First-principles data

We ran MACE-MPA-0 (machine-learned potential) on galena (PbS) in Fm-3m and found that its volume per atom is 27.3 Å³/atom. In experiments on PbS (Fm-3m), the volume is 25.98 Å³/atom (200 K, diffraction).
When LaCd2Ge2 in P-3m1 is calculated with MACE-MPA-0 (machine-learned potential), the volume per atom is 25.6 Å³/atom.
When wurtzite ZnS in P63mc (started as wurtzite) is calculated with GGA-PBEsol, the volume per atom is 19.2 Å³/atom. Experiment gives it a volume of 19.81 Å³/atom (diffraction).
When MgCNi3 in Pm-3m is calculated with MACE-MPA-0 (machine-learned potential), the volume per atom is 11.1 Å³/atom.